First-principles data

Task: estimate the r2SCAN+rVV10 result for a sheet of SrPbPI (R3m) (1 layer).
Answer: calculated min. direct gap 1.407 eV

Task: estimate the PBE+D3(BJ) result for an atomically thin sheet of 2H-cadmium iodide (2 layers thick).
Answer: calculated min. direct gap 2.547 eV
When CdI2 (P63mc) is measured, the smallest direct gap is 3.8 eV (at an unstated temperature, by optical reflectivity, on a single crystal).

Task: estimate the HSE06@PBE result for the silicon (0 0 1) surface (film thickness: 4.1 Å, termination: H).
Answer: calculated min. direct gap 3.401 eV
As measured, bulk Si (Fd-3m) has a smallest direct gap of 3.4 eV (298 K, at Γ).

Task: estimate the GLLB-SC result for the zinc blende cadmium sulfide (1 1 0) surface (12.5 Å thick film).
Answer: calculated min. direct gap 2.907 eV
In the lab, bulk CdS (sphalerite, F-43m) shows a band gap of 2.42 eV (298 K).